Computed values

Task: estimate the DFT-PBE result for MgHfO3 (I4/mcm) (remark: doubtful).
Answer: ΔEf -2.89 eV/atom

Q: What does LAK give for Ca₂BiNbO₆ (P4/mmm) (remark: doubtful: it includes the strain energy of another functional's geometry)?
A: The ΔEf is -2.28 eV/atom.

Q: What does PET-OMAD-S (machine-learned potential) give for InGaS₂ (I4/mcm) (starting from the P4/ncc structure) (remark: doubtful: it includes the strain energy of another functional's geometry)?
A: The ΔEf is -0.59 eV/atom.

Q: What does DFT-PBE give for Pt₄Zn₃Si₃ (P2/m)?
A: The ΔEf is -0.52 eV/atom.

Task: estimate the DFT-PBE result for LaSc₂BiO₆ (R3) (remark: doubtful: it includes the strain energy of another functional's geometry).
Answer: ΔEf -2.85 eV/atom

Task: estimate the PW91 result for Hf4CN2 (Cmme) (remark: doubtful: it includes the strain energy of another functional's geometry).
Answer: ΔEf -1.28 eV/atom

Task: estimate the DFT-PBE result for CaPbGe₂O₆ (P4/mmm) (remark: doubtful: it includes the strain energy of another functional's geometry).
Answer: ΔEf -1.67 eV/atom

Task: estimate the DFT (LDA) result for WO3 (P4/nmm) (remark: doubtful: it includes the strain energy of another functional's geometry).
Answer: ΔEf -2.49 eV/atom
Measurements on WO3 (P21/c) find a formation enthalpy of -842.91 kJ/mol (single crystal, 298.15 K, bomb calorimetry).

Q: What does DFT-PBE give for GaNbC₂ (P6₃mc)?
A: The ΔEf is 0.31 eV/atom.

Task: estimate the DFT-PBEsol result for Na₂Cu₂TeO₆ (C2/m).
Answer: ΔEf -1.14 eV/atom

Task: estimate the DFT-PBEsol result for Cs₂MnNiI₆ (P3̄m1) (remark: doubtful: it includes the strain energy of another functional's geometry).
Answer: ΔEf -1.07 eV/atom

Task: estimate the DFT-PBE result for TaNb₂N₃ (P3̄m1) (remark: doubtful: it includes the strain energy of another functional's geometry).
Answer: ΔEf -0.94 eV/atom

Q: What does DFT-PBEsol give for Li2BaSrBr6 (P4/mmm)?
A: The ΔEf is -1.94 eV/atom.

Q: What does PET-OMat-S (machine-learned potential) give for Li₅InP (P4/mmm)?
A: The ΔEf is -0.42 eV/atom.

Q: What does SevenNet-0 (machine-learned potential) give for Li₂CuO₂ (C2/c)?
A: The ΔEf is -1.27 eV/atom.
Experimentally, Li2CuO2 (Immm) has a formation enthalpy of -778.2 kJ/mol, or -1.613 eV/atom (powder, 298 K, oxide melt drop solution calorimetry).

Q: What does DFT-PBEsol give for GaAlSb2 (P-4m2)?
A: The ΔEf is -0.12 eV/atom.